Computed values

Crystal & Symmetry & System & lab value & Method & Remark & Result \\
\hline
Ca$_{2}$CrPO$_{7}$ & Cm & - & - & r²SCAN & - & calculated largest energy gap near the Fermi level 1.616 eV; calculated HOMO-LUMO gap 0.365 eV \\
Zn3As2O6 & P21/c & - & volume 15.22 Å³/atom (120 K, diffraction) & PBEsol & - & atomic volume 15.5 Å³ per atom \\
Ga$_{3}$As$_{2}$Sb & R3 & neutral Sb self-interstitial, pure-element reservoirs, 24-atom supercell & - & mBEEF & doubtful: it includes the strain energy of another functional's geometry & formation energy 3.56 eV \\
Sc$_{7}$WSi$_{16}$ & Cc & far configuration & - & MACE-MPA-0 (machine-learned potential) & - & E$_{int}$ of the pair (< 0 for attraction) 0.056 eV \\
Y$_{2}$RhPd & P4/mmm & neutral Y vacancy, pure-element reservoirs, 32-atom supercell & - & PBEsol & doubtful & formation energy 2.84 eV \\
ZnSiO$_{3}$ & Pnc2 & - & - & SevenNet-l3i5+D3(BJ) (machine-learned potential) & - & arithmetic mean of the Voigt and Reuss shear moduli 88.46 GPa; E$_{Hill}$ 229.8 GPa; Poisson's ratio ν$_{H}$ in the Hill approximation 0.299; aggregate compressional wave velocity V$_{P}$ 7.600 km/s; speed of sound (shear waves, polycrystal) 4.070 km/s; elastic Debye temperature θ$_{D}$ 655.5 K \\
Sr$_{6}$Ag$_{6}$Zn$_{15}$Ga & P1 & - & - & r²SCAN & - & density of electronic states g(E) within roughly 0.4 eV on either side of the Fermi level 0.429 states/eV per atom \\
AuAg & Pmma & (100) surface, 11.9 Å film & - & AM05 & - & E$_{surf}$ 1.09 J m-2 \\
Mn$_{4}$CuAl$_{5}$ & P4/mmm & (110) face, t$_{film}$ = 3.9 Å & - & PBEsol & - & mean nearest-neighbour distance 2.502 angstrom; vertical distance between the film's topmost and bottommost nuclei 2.249 angstrom; closest atom–atom distance 2.443 angstrom \\
ZrO$_{2}$ & C2/m & (010) face, t$_{film}$ = 11.8 Å & ZrO2 (monoclinic, P21/c): mean surface energy 3.4 J/m² (surface enthalpy, anhydrous surface, averaged over facets, calorimetry on nanoparticles) & LDA & doubtful: it includes the strain energy of another functional's geometry & E$_{surf}$ 1.53 J m-2 \\
La$_{5}$SnTe$_{4}$ & I4/m & (110) face, t$_{film}$ = 14.4 Å & - & HSE06 & doubtful: it includes the strain energy of another functional's geometry & E$_{surf}$ 0.57 J m-2 \\
SrLa$_{4}$Ag$_{5}$ & - & (110) surface slab, around 8 Å in thickness & - & HSE06 & - & density of electronic states g(E) within roughly 0.2 eV on either side of the Fermi level 0.775 states/eV per atom \\
Ca$_{5}$MnP$_{4}$ & Cm & (010) face, t$_{film}$ = 8.1 Å & - & PBEsol & not the ground state & work function 3.14 eV \\
MnPdAl2 & P4/mmm & (110) surface, 6.0 Å film & - & PBEsol+DMFT & - & calculated band gap 0.00 eV \\
LaCO & C2/m & (010) surface, 7.9 Å film & - & optB88-vdW & - & VBM depth below vacuum 4.80 eV \\
HfMoN & P3m1 & neutral Hf vacancy, pure-element reservoirs, 27-atom supercell & - & r²SCAN & - & formation energy 3.53 eV \\
Ba$_{2}$HfS$_{2}$Se$_{2}$ & I4/mmm & (100) face, t$_{film}$ = 4.9 Å & - & HSE06 & - & mean nearest-neighbour distance 2.696 angstrom; vertical distance between the film's topmost and bottommost nuclei 3.224 angstrom; closest atom–atom distance 2.381 angstrom \\
Ta2Pd4Ag2Hg & Cm & - & - & PBEsol & - & density of electronic states g(E) within roughly 0.4 eV on either side of the Fermi level 0.486 states/eV per atom; ΔH$_{mix}$ relative to Ta$_{2}$Pd$_{4}$Hg$_{3}$ (C2/m) and Ta$_{2}$Pd$_{4}$Ag$_{3}$ (C2/m) -19.07 meV/atom \\
HfNiAl$_{5}$ & P4/mmm & neutral Ni vacancy, supercell of 28 atoms & - & PBEsol & - & density of electronic states g(E) within roughly 0.4 eV on either side of the Fermi level 0.384 states/eV per atom \\
PbO2 & Pnnm & (010) surface, 12.5 Å film & - & LDA & - & E$_{surf}$ 1.12 J m-2 \\
bcc Au & - & Y on a lattice site, 1 out of 32 & - & SOGGA & - & density of electronic states g(E) within roughly 0.4 eV on either side of the Fermi level 0.275 states/eV per atom \\
TaWS$_{2}$Se$_{2}$ & Cm & freestanding sheet, 1-layer-thick film & - & r2SCAN+D3(BJ) & - & E$_{f}$ -0.84 eV atom⁻¹ \\
MgInVCl6 & P312 & (11-20) surface, 12.6 Å film & - & HSE06 & - & maximum site-projected spin moment 1.841 Bohr magnetons \\
La$_{6}$Cu$_{3}$Zn$_{10}$In$_{2}$Ga$_{9}$ & P2 & far configuration & - & PBEsol & doubtful: the average over energy may be far from the value at the Fermi level itself, and can even change the other way & density of electronic states g(E) within roughly 0.4 eV on either side of the Fermi level 0.400 states/eV per atom \\
Sr$_{2}$IrPtSn$_{4}$ & Amm2 & - & - & WC & - & density of electronic states g(E) within roughly 0.4 eV on either side of the Fermi level 0.407 states/eV per atom \\
Ag$_{2}$ZnCl$_{4}$ & I$\bar{4}$ & Se-for-Cl substitution, 5% Se-doped & - & LDA & - & net spin magnetisation per cell 1 Bohr magnetons; maximum site-projected spin moment 0.511 Bohr magnetons \\
BaWN$_{3}$ & C2/m & (001) face, t$_{film}$ = 12.4 Å & - & mBEEF & - & electron affinity χ 2.14 eV \\
Sr$_{2}$Zn$_{2}$In$_{5}$Ga & Amm2 & - & - & PET-OMat-S (machine-learned potential) & - & E$_{f}$ -0.34 eV atom⁻¹ \\
Ba$_{2}$TaAs$_{3}$ & - & (100) surface slab, thickness t ≈ 13 Å (ordered-cell indices), Bi substitution at the outermost As sites & - & r²SCAN & - & work function 2.61 eV \\
LaRuIn & P31m & neutral La-on-Ru antisite (next to 3 In and 6 La), 27-atom cell & - & r²SCAN & - & average displacement of first-nearest-neighbor atoms away from the defect site 0.197 angstrom; max. displacement of host atoms 0.724 angstrom \\
NaTl$_{2}$AlF$_{6}$ & Fm$\bar{3}$m & (110) face, t$_{film}$ = 11.7 Å & - & LDA & - & VBM depth below vacuum 7.06 eV \\
W$_{3}$CoB$_{3}$ & Cmcm & neutral Co vacancy, supercell of 42 atoms & - & HISS & - & density of electronic states g(E) within roughly 0.4 eV on either side of the Fermi level 0.247 states/eV per atom \\